DFT results

SevenNet-l3i5 (machine-learned potential) run on Cu4SnSiO8 (F-43m) (remark: without LO-TO splitting) finished: highest Γ-point phonon frequency = 701 cm⁻¹
PET-OMat-S+D3(BJ) (machine-learned potential) run on Al4TeSeS2 (P3m1, no. 156) (remark: without LO-TO splitting) finished: highest Γ-point phonon frequency = 464 cm⁻¹
SevenNet-0 (machine-learned potential) run on CoAuAl (P3m1) (remark: without LO-TO splitting) finished: highest Γ-point phonon frequency = 401 cm⁻¹
DFT (PBE) run on B1 PbS (remark: without LO-TO splitting) finished: highest Γ-point phonon frequency = 44 cm⁻¹; vs experiment: highest zone-centre phonon 65 cm⁻¹ (at 300 K)